DFT results

Formula, Symmetry, System, expt., Method, Remark, Result
AuBiSe4, #10, -, -, SevenNet-l3i5 (machine-learned potential), -, volume per atom 27.6 Å3/atom
HfPt3Se8, #12, -, -, PBEsol, doubtful: it includes the strain energy of another functional's geometry, formation energy per atom -0.54 eV/atom
SiO2, I-4m2, +0.75% biaxial strain in the (100) plane, unstrained SiO2 (hexagonal quartz-like): density = 2.65 g/cm³, PBEsol, -, c-axis length 12.27 Å; theoretical density 1.558 g/cm3; average nearest-neighbor distance 1.625 Å; minimum distance from Si to its nearest neighbors 1.618 Å; maximum first-shell Si–neighbour separation r_max 1.636 Å; out-of-plane strain ε⊥ for the (100) orientation -0.595 %
AlIn2N4Sc, #10, "biaxial ε∥ = +2%, (001) plane", -, PET-OMAD-S (machine-learned potential), -, "E(ε) − E(0) 11.18 meV/atom; average in-plane normal stress (+ tensile, − compressive) 7.791 GPa"
BrCl3Na4, #221, "under biaxial strain of +4.5% in the (001) plane, other dimensions fixed", -, revPBE+D3(BJ), -, "E(ε) − E(0) 17.76 meV/atom; average in-plane normal stress (+ tensile, − compressive) 2.415 GPa"
NbO5Ta, #6, under 12 GPa pressure, -, LAK, -, calculated minimum direct band gap 3.664 eV
WMoS4, Pmma, -, -, GFN1-xTB (tight binding), doubtful: it relaxed to a cell whose proportions differ from the given one's by over 8%, harmonic mean of the directional hole effective masses 0.811 m0
CsF5MnPd, #74, -, -, PBE+U, -, volume per atom 18.1 Å3/atom
HfSe4Zr, #11, -, -, HSE06@PBE, -, calculated VBM–CBM gap 1.47 eV
Co3InN, Pm-3m, -, -, PBEsol, -, total magnetic moment per atom 0.52 μB per atom
Nb6CP5, P2/m, at 9 GPa, -, TPSS, -, density of states within about 0.4 eV of the Fermi energy 0.541 states/eV per atom
CrMo2N6Ti3, #174, "biaxial ε∥ = +0.75%, (0001) plane", -, RPBE, -, total magnetic moment per atom 0.05 μB per atom
Cd5HgSe5Te, #156, -, -, PBEsol, -, unit-cell parameter a 4.360 Å; c-axis length 21.40 Å; theoretical density 6.060 g/cm3; average nearest-neighbor distance 2.656 Å
PbSZr, #129, under 0.5 GPa pressure, -, SevenNet-l3i5 (machine-learned potential), -, volume per atom 21.1 Å3/atom
cubic CV, -, -, -, PET-MAD-S 1.6 (machine-learned potential), without LO-TO splitting, ω_max(Γ) 510 cm^-1
wurtzite AlAs, -, -, "AlAs (F-43m): Poisson's ratio = 0.27, longitudinal speed of sound = 5.7 km/s (approximate, derived from GaAs/AlAs superlattice line frequencies with elastic model, along growth axis, Raman folded acoustic phonons); AlAs (zincblende, F-43m): Vickers hardness = 5 GPa", PBE, -, elastic stiffness coefficient c13 31.81 GPa; elastic stiffness coefficient c33 141.0 GPa; elastic stiffness coefficient c44 31.62 GPa; Poisson's ratio (Voigt–Reuss–Hill average) 0.261; Vickers hardness (empirical model) 5.801 GPa; polycrystalline longitudinal sound velocity 5.750 km s⁻¹
AuCu3O8, #38, under 8 GPa pressure, -, PBEsol+D3(BJ), -, density of states within about 0.4 eV of the Fermi energy 0.567 states/eV per atom
CGaMg3, #221, -, -, PET-MAD-S 1.6 (machine-learned potential), -, bulk modulus B0 72 GPa
InMnO3, #194, alternating spin-up and spin-down (0001) planes, -, PBE, -, total magnetic moment per atom 0.00 μB per atom
Cd2MgSSe2, #119, -, -, SevenNet-l3i5 (machine-learned potential), -, elastic stiffness coefficient c44 22.87 GPa; Poisson's ratio (Voigt–Reuss–Hill average) 0.344; polycrystalline longitudinal sound velocity 3.988 km s⁻¹; polycrystalline shear wave velocity 1.946 km s⁻¹; Debye temperature (elastic) 215.0 K
O8SiZr3, #166, -, -, SevenNet-0 (machine-learned potential), -, formation energy per atom -2.86 eV/atom
AlCu2InO4, #164, "ε_[1-100] = +3.6%, uniaxial", -, MACE-MPA-0+D3(BJ) (machine-learned potential), without LO-TO splitting, ω_max(Γ) 729 cm^-1
Mo2CrAs, I222, -, -, PBE, -, volume per atom 14.8 Å3/atom
CaLiN, #62, "biaxial ε∥ = +2%, (001) plane", -, PBEsol, -, maximum first-shell Li–neighbour separation r_max 2.173 Å; out-of-plane strain ε⊥ for the (001) orientation -1.416 %
Al3Cu3Ru4, #12, -, -, PET-OMAD-S (machine-learned potential), -, volume per atom 12.8 Å3/atom
F10InNi2Rb, #51, -, -, PBE+U, -, largest local spin magnetic moment μ_spin 2.280 μB
fcc Pb, -, -, volume = 30.32 Å³/atom (diffraction), EAM (force field), -, volume per atom 30.3 Å3/atom
NbO5W, #107, -, -, r²SCAN, -, formation energy per atom -2.39 eV/atom
InGaN2, R3m, -, "In0.5Ga0.5N (alloy, wurtzite, P63mc): band gap = 1.75 eV (film, 295 K, optical absorption)", LDA, -, calculated VBM–CBM gap 0.28 eV
C3Si3Sn2, #160, -, -, PET-OMat-S (machine-learned potential), -, volume per atom 17.0 Å3/atom
CoFeMnPt, #47, "under biaxial strain of +1% in the (100) plane, other dimensions fixed", -, PBEsol, -, calculated VBM–CBM gap 0.00 eV
AlGa4N6Sc, #8, -, -, r²SCAN, doubtful, harmonic mean of the directional hole effective masses 0.584 m0